Crystal, Symmetry, System, Method, Remark, Result, expt.
Ca3SeTe2, P-3m1, -, LDA, -, mean atomic volume 28.3 Å3/atom, -
B20 PtAl, P213, -, PBEsol, -, theoretical Eg 0.00 eV, "band gap 0 eV (cubic chiral B20 (FeSi type), metallic, no gap)"
Cd6S5Te, "R3, rhombohedral", at 6 GPa, r²SCAN, -, mean atomic volume 24.6 Å3/atom, -
NaBeP, P63/mmc, -, PBEsol, -, mean atomic volume 16.8 Å3/atom, -
TaRu4Al3, "P4/mmm, tetragonal", -, r²SCAN, -, electronic density of states near the Fermi level (within about 0.2 eV) 0.490 states/eV per atom; modulus of rigidity (Hill average) 126.1 GPa; Young's modulus (Voigt–Reuss–Hill average) 321.6 GPa; elastic stiffness coefficient c11 413.4 GPa; elastic stiffness coefficient c12 145.7 GPa; elastic stiffness coefficient c13 152.8 GPa, -
L12 Ni3Au, -, -, EAM (force field), -, bulk modulus B0 146 GPa, -
C2H7NS, Cc, at 4.5 GPa, HSEsol, -, theoretical Eg 5.08 eV, -
Hf3Sn2Se7Te3, "P3m1, trigonal", -, HSE06+D3(BJ), -, theoretical Eg 0.00 eV, -
Ga4BP5, "I-4m2, tetragonal", -, B3LYP, -, theoretical smallest direct gap 1.994 eV, -
MgCdHg2Te4, "I-42m, tetragonal", -, PBEsol, -, E_form -0.36 eV/atom, -
CI3F3Ge, "C2/m, monoclinic", -, r2SCAN+D3(BJ), -, E_form -1.11 eV/atom, -
BaF2, P4/nmm, -1% uniaxial strain along [110], HSE06, -, theoretical Eg 8.47 eV, "unstrained BaF2 (Fm-3m): band gap 10.6 eV (probably a direct gap, at 298 K, by two-photon absorption)"
Cs2K2ZnBi2, "R-3m, rhombohedral", -, PET-OMat-S (machine-learned potential), -, elastic stiffness coefficient c44 3.20 GPa; ν (Hill average) 0.273; polycrystalline longitudinal elastic wave velocity vl 2.038 km s⁻¹; S-wave velocity of the polycrystalline material 1.139 km s⁻¹; Debye temperature from elastic constants 101.5 K, -
YCo2Mg3, "P6/mmm, hexagonal", -, HSE03, -, net spin moment 0.56 μ_B/atom, -
BaFeSbO6, "P312, trigonal", spins alternating (10-11) planes, PBEsol, -, mean atomic volume 14.5 Å3/atom, -
Ga2Ge2O7, "C2/c, monoclinic", -, MACE-MPA-0 (machine-learned potential), -, modulus of rigidity (Hill average) 48.43 GPa; Young's modulus (Voigt–Reuss–Hill average) 123.0 GPa; maximum phonon frequency at Γ (simulation cell) 853.0 1/cm; ν (Hill average) 0.270; polycrystalline longitudinal elastic wave velocity vl 5.668 km s⁻¹; S-wave velocity of the polycrystalline material 3.184 km s⁻¹, -
CoTeI, P21/m, -, SCAN, doubtful: it includes the strain energy of another functional's geometry, E_form -0.26 eV/atom, -
In2Ga3Al3As8, P3m1, P3m1 order with 30% unlike pairs, HSE06, -, theoretical smallest direct gap 0.955 eV; energy relative to the P3m1 ordering with 20% unlike pairs 0.046 meV/atom, -
Zr3Pd5, "P4/mmm, tetragonal", +2.25% uniaxial strain along [110], r²SCAN, -, electronic density of states near the Fermi level (within about 0.2 eV) 0.496 states/eV per atom; ΔE vs. the undeformed cell 5.541 meV/atom; applied uniaxial stress (σ > 0 for tension) 4.490 GPa, -
NaAg3HfTe4, "P-43m, cubic", -, HSE06, -, mean atomic volume 33.1 Å3/atom, -
cubic Laves phase ScCo2, -, no spin, PBEsol, -, unit cell dimension a 6.754 Å; density ρ 7.020 g/cc; average nearest-neighbor distance ⟨dNN⟩ 2.525 Å, "ScCo2 (MgCu2 type, Fd-3m): a = 6.928 Å"
Li6PO5I, "F-43m, cubic", -, SevenNet-0 (machine-learned potential), -, E_form -2.11 eV/atom, -
CrF6, "R-3, rhombohedral", -0.75% biaxial strain in the (11-20) plane, rev-vdW-DF2, doubtful: two programs disagree under rev-vdW-DF2, mean atomic volume 12.6 Å3/atom, -
MoRh, Pmma, -, PBEsol, -, E_form -0.21 eV/atom, -
SnZnSe2, P63mc, -, GW (G0W0@r2SCAN), -, theoretical Eg 1.22 eV, -
In5Al3P4Sb4, R3m, -, PET-OMAD-S (machine-learned potential), without LO-TO splitting, ω_max(Γ) 426 1/cm, -
Pb3SnS4, C2/c, -0.5% uniaxial strain along [001], PBEsol, -, mean atomic volume 25.1 Å3/atom, -
Ag2ZnSiS4, Pc, "+3% uniaxial strain along [010], other dimensions held", r²SCAN, -, me* 0.22 mₑ, -
CaMnO2, "P4/mmm, tetragonal", -, PBEsol, not the ground state, reflectance R at λ = 589 nm 24.07 %; refractive index at 589 nm 1.551; extinction coefficient at 589 nm 1.290; refractive index at 193 nm 1.702; extinction coefficient at 193 nm 0.998, -
WGeO4, "Pnna, orthorhombic", +1% biaxial strain in the (001) plane, HSE06, -, theoretical smallest direct gap 2.091 eV, -
CaMnAsH, "P4/nmm, tetragonal", -, PBEsol+DMFT, -, maximum PM-phase persistent d-shell moment 2.241 μ_B; largest instantaneous d-shell moment m_inst 2.811 μ_B, -
MnNi5Al, "P4/mmm, tetragonal", -, SevenNet-l3i5 (machine-learned potential), not the ground state, mean atomic volume 12.0 Å3/atom, -